Computed values

Compound	Space group	Method	Result	experiment
V2O3(OH)	Pm	r²SCAN+U	largest atomic moment 1.45 μB; magnetisation 0.55 T; lead of parallel spins over the best other order 17 meV per magnetic atom	-
Li2CrF4	Immm	r²SCAN+U	largest atomic moment 2.87 μB; magnetisation 0.00 T; lead of parallel spins over the best other order -181 meV per magnetic atom	-
double perovskite Ba2NiOsO6	-	r²SCAN	largest atomic moment 1.71 μB; magnetisation 0.36 T; size of the spin polarisation at Fermi level 100 %	ordered moment 2.13 μB (for Ni, 5 K, neutron powder diffraction in 45 kOe); Ba2NiOsO6 (P-3m1): saturation moment per atom 0.071 μB (powder, 5 K, SQUID isothermal magnetization)
CoPdF4	I41md	r²SCAN+U	largest atomic moment 2.64 μB; magnetisation 0.00 T; lead of parallel spins over the best other order -42 meV per magnetic atom	-